Computed values

calcium ferrite-type Al2CaO4 | DD-r2SCANH | computed smallest valence-to-conduction band gap at the same k-point 8.426 eV
Cu2HgSiSe4 (I-42m) | r2SCAN | computed smallest valence-to-conduction band gap at the same k-point 0.226 eV
ordered Ga0.25Al0.75N (P3m1, no. 156), +2.4% uniaxial strain parallel to [0001] | HSE06 | computed smallest valence-to-conduction band gap at the same k-point 4.451 eV [experiment: Ga0.25Al0.75N (alloy, wurtzite, P63mc): band gap = 5.25 eV (film, 300 K, deep-UV photoluminescence)]
ZnTiF6 (Fm-3m) | HSE06 | computed smallest valence-to-conduction band gap at the same k-point 6.678 eV
BrC2N2Rb (C2/m, no. 12), (001) plane strained biaxially by -1.5% | HSE06 | computed smallest valence-to-conduction band gap at the same k-point 6.726 eV
BiBr6CsNa2 (R3, no. 146) | DD-PBE0 | computed smallest valence-to-conduction band gap at the same k-point 5.582 eV
Ge4PbSeTe4 (I4/mmm, no. 139) | HSE06 | computed smallest valence-to-conduction band gap at the same k-point 0.696 eV
AlLaSSe (Pm, no. 6), (001) plane strained biaxially by -0.8% | r2SCAN | computed smallest valence-to-conduction band gap at the same k-point 1.189 eV
ordered Cd0.25Zn0.75Te (R3m, no. 160) | RS-DDH | computed smallest valence-to-conduction band gap at the same k-point 1.747 eV
Ba2Ga2TaNbO10 (P-1) | HSE06 | computed smallest valence-to-conduction band gap at the same k-point 4.783 eV
B3O6P (C2, no. 5) | HSE06 | computed smallest valence-to-conduction band gap at the same k-point 6.142 eV
CuO4P (I-4, no. 82) | r2SCANh | computed smallest valence-to-conduction band gap at the same k-point 1.815 eV